Si₄CGe₃ in Amm2 was studied in TPSS (remark: doubtful: it includes the strain energy of another functional's geometry), where its ΔHf equals 0.24 eV atom⁻¹.
A 2D form of TiSn₂S₆ was studied in DFT-HSE06, where its EA equals 5.50 eV.
ordered Hf₀.₅Ti₀.₅GeO₄ in C2/m was studied in DFT-PBEsol, where its cell volume per atom equals 10.5 A^3/atom.
Within DFT (LDA), ZrMoN₂ in P6̄m2 (biaxially strained by -1% in the (0001) plane) is found to have a near-Fermi-level density of states (DOS, window half-width ≈ 0.2 eV) of 0.454 states/eV per atom and a mean Fermi speed of 2.638 10⁵ m/s.
wurtzite InN (biaxially strained by +2% in the (0001) plane) was studied in PBE0 (remark: doubtful: it includes the strain energy of another functional's geometry), where its E(ε) − E(0) equals 7.899 meV per atom.
Within PET-OMAD-S (machine-learned potential), a 2D form of Sb₂Te₃ (uniaxial strain of +2% in the sheet plane, transverse to the shortest primitive vector) is found to have an E(ε) − E(0) of 0.649 meV per atom and a σ2D (uniaxial, tensile positive) of 0.234 N/m.
AuTeI in P21/c (+3% biaxial strain in the (010) plane) was studied in SevenNet-l3i5+D3(BJ) (machine-learned potential) (remark: doubtful: it relaxed to a cell whose proportions differ from the given one's by over 8%), where its E(ε) − E(0) equals 4.857 meV per atom and its mean biaxial stress (tension positive) equals 0.836 GPa.
NaNbO₃ in R3m (biaxially strained by -0.75% in the (0001) plane) was studied in DFT-r2SCAN, where its cell volume per atom equals 12.4 A^3/atom. In the lab, unstrained NaNbO3 (Pbcm) shows a volume of 11.89 Å³/atom (diffraction).
Na₂Cu₂TeO₆ in C2/m (uniaxial strain ε = +1.5% along [001]) was studied in MACE-MPA-0 (machine-learned potential), where its cell volume per atom equals 13.3 A^3/atom. In the lab, unstrained Na2Cu2TeO6 (C2/m) shows a volume of 12.23 Å³/atom (200 K, diffraction).
Within PBE+U, MgEuLaCu₁₁ in Pmc2₁ is found to have a ΔHf of -0.08 eV atom⁻¹.
ordered W₀.₂₅Mo₀.₇₅S₀.₇₅Te₁.₂₅ in Pm (biaxially strained by +1.6% in the (001) plane) was studied in DFT-PBE, where its calculated smallest direct gap equals 0.795 eV.
Ba4CaZr5O15 in Cmmm (+1% uniaxial strain along [001]) was studied in DFT-PBE, where its E(ε) − E(0) equals 1.163 meV per atom and its σ_uniaxial (tensile > 0) equals 2.484 GPa.
Within optB88-vdW, PtMn in P4/mmm (-1% biaxial strain in the (110) plane) (remark: not the ground state) is found to have a magnetization M of 2.17 μ_B/atom.
Within DFT-PBE, hexagonal La2O3 in P-3m1 (+3% biaxial strain in the (0001) plane) is found to have a (0001) out-of-plane strain of -3.651 %.
wurtzite ZnTe (under an applied pressure of 4 GPa) was studied in DFT-PBEsol, where its lowest zone-centre optic mode frequency (negative when imaginary) equals 31.95 cm⁻¹, its mean electronic dielectric constant ε∞ equals 8.720 and its polarization-averaged long-wavelength refractive index equals 2.953. Experiment gives ZnTe (cubic, F-43m) at ambient pressure an electronic permittivity of 7.3 (300 K) and a refractive index of 2.99 (at 633 nm).
half-Heusler ZrCoSb (constrained to the ZrCoBi lattice) was studied in DFT-HSE06, where its magnetization M equals 0.00 μ_B/atom.